According to EAM (force field), trigonal AgCu8 (P-31m, #162) has a volume of 12.5 Å³/atom. According to r²SCAN, trigonal YbAg2P2 (P-3m1, #164) has an elastic constant C33 of 117.0 GPa, an elastic constant C44 of 38.26 GPa, a Poisson's ratio (Hill average) of 0.316, a longitudinal speed of sound in a polycrystal of 4.107 km/s, a transverse speed of sound in a polycrystal of 2.131 km/s and an elastic Debye temperature of 264.0 K. At the r²SCAN level, monoclinic PdSnSe3 (C2/m, #12) (remark: doubtful: it includes the strain energy of another functional's geometry) shows a formation energy of -0.39 eV/atom. At the HSE level, orthorhombic ordered Ba0.25Ca0.75O (Cmmm, #65) (external pressure of 6 GPa) shows a longest distance from O to its first shell of neighbours of 2.571 Å and a change in volume of -5.212 %. At the HSEsol level, cubic Cr6GaP (Pm-3, #200) shows a lowest optical phonon at the zone centre (negative if imaginary) of 189.8 cm⁻¹. At the HSE level, Mo4VN4 (I4/m) shows a density of states within about 0.2 eV of the Fermi level of 0.244 states/eV per atom. At the HSE level, hexagonal SrSi4O9 (P-6c2, #188) (in the unit cell of BaSi4O9) shows a computed band gap of 5.99 eV. According to r²SCAN, B19 TiPt (Pmma) has a density of states within about 0.2 eV of the Fermi level of 0.875 states/eV per atom and a mean Fermi velocity of 3.573 10⁵ m/s. According to MACE-MPA-0 (machine-learned potential), HfVCr2N2 (Amm2) has a formation energy of -0.74 eV/atom. According to rSCAN, tetragonal Co5Al4 (I4/mmm, #139) has a density of states within about 0.2 eV of the Fermi level of 0.446 states/eV per atom, a spin polarisation near the Fermi level of -28.49 % and a largest spin moment on one atom of 1.506 μB. According to GGA-PBEsol, wurtzite CdO (uniaxial strain ∥ [11-20]: +2%) (remark: without LO-TO splitting) has a highest zone-center phonon frequency of 422 cm-1. Measurements on unstrained CdO (rocksalt, Fm-3m) find a highest zone-centre phonon of 262 cm⁻¹ (infrared measurements). According to GGA-PBEsol, triclinic Co2AlInO8 (P-1, #2) (ferromagnetic configuration) has a volume of 9.6 Å³/atom. At the PET-MAD-S 1.6 (machine-learned potential) level, monoclinic ordered GeS0.2Te0.8 (C2/m, #12) (remark: without LO-TO splitting) shows a highest zone-center phonon frequency of 166 cm-1. At the r²SCAN level, orthorhombic Ta3W2Si3 (Imm2, #44) shows a density of 13.02 g/cm³, a mean distance to the nearest neighbour of 2.655 Å, a lattice constant a of 3.276 Å, a lattice constant b of 4.128 Å, a lattice constant c of 18.77 Å and a mean distance from the Si site to its first shell of neighbours of 2.842 Å. According to GGA-PBEsol, cubic LuMn6Se8 (Fm-3m, #225) (uniaxial strain ∥ [111]: -1%) (remark: not the ground state) has a volume of 28.0 Å³/atom. According to GGA-PBEsol, Lu2Fe2O3Se2 (I4/mmm) (on the lattice of Pr2Fe2O3Se2) has a spin polarisation near the Fermi level of -31.02 % and a largest spin moment on one atom of 2.963 μB. According to vdW-DF, orthorhombic Ta3PbC (Cmcm, #63) has a volume of 18.1 Å³/atom. At the HSE level, AgCdHgBSe4 (I-4) (+3% uniaxial strain along [100]) shows a lattice constant c of 11.38 Å, a density of 6.423 g/cm³, a mean distance to the nearest neighbour of 2.302 Å, a shortest distance from Cd to its first shell of neighbours of 2.655 Å, a longest distance from Cd to its first shell of neighbours of 2.657 Å and a mean transverse strain of -1.135 %. At the HSE level, Ti4CoCu3 (I4mm) (-0.8% biaxial strain in the (001) plane) shows a computed band gap of 0.00 eV. According to r²SCAN, monoclinic HfTa4C3N (Cm, #8) has a volume of 12.3 Å³/atom. According to GGA-PBEsol, hexagonal Eu2Zn2GeSn (P-6m2, #187) has a net magnetic moment of 2.33 μB/atom. According to GGA-PBEsol, trigonal KZnCoH6 (P312, #149) has an elastic Debye temperature of 380.5 K. According to optB88-vdW, tetragonal HfRh4Zn2Si (P4/mmm, #123) has a volume of 14.3 Å³/atom. At the r²SCAN level, Cs3ClBr2 (P-3m1) (remark: doubtful) shows a hole mass (harmonic mean over directions) of 2.346 m_e.